At the LDA level, GaNi$_{3}$Li$_{4}$Ge$_{2}$ (space group R3m) (compare: mixture) shows a V$_{0}$ (LDA) of 11.49 Å3/atom and a LDA formation energy of -0.439 eV per atom.
At the LDA level, TaPO2N2 (space group I41md) (compare: mixture) shows a V$_{0}$ (LDA) of 9.96 Å3/atom and a LDA formation energy of -1.907 eV per atom.
According to LDA, HfO2 (space group P-62m) (compare: structure) has a V$_{0}$ (LDA) of 9.43 Å3/atom and a LDA formation energy of -3.774 eV per atom. In experiments on HfO2 (P21/c), the volume is 11.53 Å³/atom (diffraction). In experiments on HfO2 (monoclinic, P21/c), the formation enthalpy is -1144.7 kJ/mol (298 K).
According to LDA, ScMgIn (space group P3m1) (compare: mixture) has a V$_{0}$ (LDA) of 20.70 Å3/atom and a LDA formation energy of -0.347 eV per atom.
According to LDA, barium lutetium tantalate (Ba$_{2}$LuTaO$_{6}$) (space group Fm$\bar{3}$m) (compare: mixture) has a V$_{0}$ (LDA) of 14.13 Å3/atom and a LDA formation energy of -3.548 eV per atom.
At the LDA level, anti-bixbyite beryllium phosphide (compare: elements) shows a V$_{0}$ (LDA) of 12.67 Å3/atom and a LDA formation energy of -0.249 eV per atom.
At the LDA level, Ta$_{4}$GdC$_{5}$ (space group R$\bar{3}$m) (compare: mixture) shows a V$_{0}$ (LDA) of 11.49 Å3/atom, a LDA formation energy of -0.624 eV per atom and a maximum local magnetic moment (LDA) of 6.76 μ_B.
At the LDA level, BeB$_{2}$C$_{2}$ (space group Pmmn) (compare: elements) shows a V$_{0}$ (LDA) of 7.51 Å3/atom and a LDA formation energy of -0.111 eV per atom.
At the LDA level, La$_{2}$O$_{2}$I (space group P4/nmm) (compare: mixture) shows a V$_{0}$ (LDA) of 24.78 Å3/atom and a LDA formation energy of -2.995 eV per atom.
According to LDA, BeOs$_{3}$Hf$_{3}$Si$_{2}$ (space group P$\bar{6}$2m) (compare: mixture) has a V$_{0}$ (LDA) of 14.35 Å3/atom and a LDA formation energy of -0.827 eV per atom.
At the LDA level, Be$_{8}$K$_{5}$Rb$_{3}$O$_{12}$ (space group Pm) (compare: mixture) shows a V$_{0}$ (LDA) of 14.02 Å3/atom and a LDA formation energy of -2.372 eV per atom.
At the LDA level, Mo$_{3}$BaO$_{3}$N$_{2}$ (space group P$\bar{4}$m2) (compare: mixture) shows a V$_{0}$ (LDA) of 11.96 Å3/atom, a LDA formation energy of -1.864 eV per atom and a maximum local magnetic moment (LDA) of 0.00 μ_B.
According to LDA, GaPd$_{2}$ (space group I4/mmm) (compare: structure) has a V$_{0}$ (LDA) of 13.87 Å3/atom and a LDA formation energy of -0.596 eV per atom. In the lab, GaPd2 (Pnma) shows a volume of 14.54 Å³/atom (diffraction) and a formation enthalpy of -193.2 kJ/mol (powder, direct synthesis calorimetry).
At the LDA level, CoTaGe (space group Pnma) (compare: structure) shows a V$_{0}$ (LDA) of 13.31 Å3/atom and a LDA formation energy of -0.527 eV per atom.
According to LDA, trirutile-type magnesium tantalate (compare: structure) has a V$_{0}$ (LDA) of 11.09 Å3/atom and a LDA formation energy of -3.200 eV per atom. Experimentally, it has a volume of 11.38 Å³/atom (diffraction).
At the LDA level, In$_{2}$NaPS$_{2}$ (space group I$\bar{4}$m2) (compare: mixture) shows a V$_{0}$ (LDA) of 25.34 Å3/atom and a LDA formation energy of -0.632 eV per atom.
According to LDA, TiHg$_{2}$I$_{6}$ (space group P$\bar{1}$) (compare: mixture) has a V$_{0}$ (LDA) of 32.70 Å3/atom and a LDA formation energy of -0.441 eV per atom.
According to LDA, 2H-lanthanum dibromide (compare: mixture) has a V$_{0}$ (LDA) of 31.32 Å3/atom, a LDA formation energy of -1.760 eV per atom and a maximum local magnetic moment (LDA) of 0.33 μ_B. When it is measured, the volume is 33.71 Å³/atom (diffraction).
At the LDA level, Co$_{2}$LuB$_{6}$ (space group Immm) (compare: mixture) shows a V$_{0}$ (LDA) of 8.26 Å3/atom and a LDA formation energy of -0.532 eV per atom.
According to LDA, α-quartz germania (space group P3$_{1}$21) (compare: structure) has a V$_{0}$ (LDA) of 12.92 Å3/atom and a LDA formation energy of -1.880 eV per atom. Experiment gives GeO2 (P3121) a volume of 13.53 Å³/atom (diffraction) and a formation enthalpy of -551 kJ/mol (hexagonal, 298 K).
At the LDA level, Cs3CrO4F (space group I4/mcm) (compare: mixture) shows a V$_{0}$ (LDA) of 19.73 Å3/atom and a LDA formation energy of -2.422 eV per atom.
At the LDA level, η-Zn$_{2}$Mg (space group P6$_{3}$/mmc) (compare: elements) shows a V$_{0}$ (LDA) of 15.17 Å3/atom and a LDA formation energy of -0.164 eV per atom. In experiments on it, the volume is 16.23 Å³/atom (diffraction) and the formation enthalpy is -0.113 eV/atom (Zn2Mg type (C14), 298 K).
According to LDA, Ti$_{2}$GaNaO$_{6}$ (space group Amm2) (compare: mixture) has a V$_{0}$ (LDA) of 11.58 Å3/atom and a LDA formation energy of -2.852 eV per atom.
According to LDA, Fe$_{3}$As$_{2}$P$_{4}$ (space group Pnnm) (compare: mixture) has a V$_{0}$ (LDA) of 12.82 Å3/atom and a LDA formation energy of -0.565 eV per atom.